crystal	symmetry	system	theory	result	expt.
wurtzite zinc(II) oxide	-	-	PBEsol	lattice parameter a 3.231 Å; lattice parameter c 5.216 Å; density 5.730 g cm⁻³; average nearest-neighbor distance 1.970 Å; d_min(Zn–any atom) 1.970 Å	a = 3.25, c = 5.206 Å, density 5606 kg/m³ (hexagonal, 293 K)
hexagonal lanthanum lutetium oxide	P-6m2	-	PBEsol	lattice parameter a 6.062 Å; lattice parameter c 3.085 Å; density 6.119 g cm⁻³; average nearest-neighbor distance 2.289 Å	-
B3 beryllium telluride	-	uniaxial strain ε = +0.5% along [111]	PBEsol	lattice parameter a 5.613 Å; density 5.130 g cm⁻³; average nearest-neighbor distance 2.429 Å; minimum first-shell coordination distance d_min of Te 2.429 Å; first-shell Te bond distance (max.) 2.435 Å; mean transverse strain ε_trans -0.086 %	unstrained BeTe (zincblende (sphalerite type), F-43m): a = 5.62 Å; unstrained BeTe (zincblende, F-43m): density 5.09 g/cm³ (calculated density)
orthorhombic boron nitride	Fmm2	-	rev-vdW-DF2	lattice parameter a 2.514 Å; lattice constant b 6.598 Å; lattice parameter c 4.348 Å; density 2.286 g cm⁻³; average nearest-neighbor distance 1.450 Å; minimum first-shell coordination distance d_min of B 1.450 Å	BN (cubic (cBN), F-43m): density 3.43 g/cm³ (293 K)
MgZnSSe	P3m1	-0.5% biaxial strain in the (0001) plane	PBEsol	lattice parameter a 3.948 Å; lattice parameter c 6.596 Å; density 3.743 g cm⁻³; average nearest-neighbor distance 2.412 Å; minimum first-shell coordination distance d_min of Se 2.434 Å; first-shell Se bond distance (max.) 2.496 Å	-
trigonal BeZnSeTe	P3m1	ε_biax = -0.5% in the (0001) plane	PBEsol	lattice parameter a 3.940 Å; lattice parameter c 6.535 Å; density 5.309 g cm⁻³; average nearest-neighbor distance 2.325 Å; minimum first-shell coordination distance d_min of Be 2.220 Å; first-shell Be bond distance (max.) 2.424 Å	-
ScPd	Pm-3m	-	PBEsol	lattice parameter a 3.268 Å; density 7.202 g cm⁻³; average nearest-neighbor distance 2.830 Å; average distance from Pd to its 8 nearest neighbors 2.830 Å	a = 3.282 Å (CsCl type)
niningerite (magnesium sulphide)	-	at a pressure of 15 GPa	PBEsol	lattice parameter a 4.939 Å; density 3.107 g cm⁻³; average nearest-neighbor distance 2.470 Å; minimum first-shell coordination distance d_min of Mg 2.470 Å; first-shell Mg bond distance (max.) 2.470 Å; volumetric strain -13.24 %	MgS (Fm-3m) at ambient pressure: a = 5.203 Å (powder, X-ray diffraction), density 2.68 g/cm³ (pycnometry)